DFT results

| Crystal | Symmetry | System | Method | Remark | Result | expt. |
|---|---|---|---|---|---|---|
| Mg2GaPN4 | Pmn21 | -0.8% biaxial strain in the (001) plane | M05 | - | theoretical direct band gap 5.375 eV | - |
| ordered ThNBr0.75Cl0.25 | I4mm, #107 | - | r²SCAN | - | ⟨ε_∞⟩ 5.554; directionally averaged long-wavelength refractive index 2.357; n_e − n_o -0.201 | - |
| VMoP2 | Pmm2, #25 | 3/3 SL | HSE06 | doubtful: it includes the strain energy of another functional's geometry | formation energy -0.84 eV per atom | - |
| Hf3PbO8 | Immm, #71 | -3% (001) biaxial strain, out-of-plane dimension fixed | HSE06 | - | theoretical band gap 3.60 eV | - |
| Mg3TiRh4 | P4/mmm, #123 | - | PBEsol | - | elastic stiffness constant C33 218.1 GPa; elastic stiffness constant C44 80.90 GPa; Poisson's ratio (Voigt–Reuss–Hill average) 0.287; v_L (polycrystal) 5.684 km s⁻¹; transverse elastic wave velocity in the polycrystal 3.108 km s⁻¹; elastic Debye temperature θ_D 423.8 K | - |
| zinc oxide | I4cm, #108 | - | PBEsol on HSE06 bands with spin–orbit coupling | - | μ_n (directional avg., T = 300 K) 206.4 cm2/V·s; in-plane (basal) electron mobility at room temperature 216.3 cm2/V·s; electron mobility along the c axis at room temperature 186.7 cm2/V·s; average electron mobility μ_e parallel to the strain plane at room temperature 201.5 cm2/V·s; μ_e at room temperature (⊥ strained plane) 216.3 cm2/V·s | ZnO (P63mc): electron mobility = 150 cm²/(V s) (in the basal plane); ZnO (adamantine, P63mc): electron mobility = 200 cm²/(V s) (300 K, Hall mobility); ZnO (hexagonal, P63mc): electron mobility = 167 cm²/(V s) (single crystal, 9.3e+16 carriers per cm³, along c, Hall mobility, hydrothermal, n-type) |
| Ge2C | I-4m2 | - | optB86b-vdW | - | density of states within about 0.2 eV of the Fermi energy 0.053 states/eV per atom | - |
| MnP-type nickel germanide | - | uniaxial [010] strain of +1.5% | r²SCAN | - | bulk resistivity at room temperature 11.0 μΩ cm | NiGe (Pnma): resistivity = 22 μΩ cm (film, 295 K) |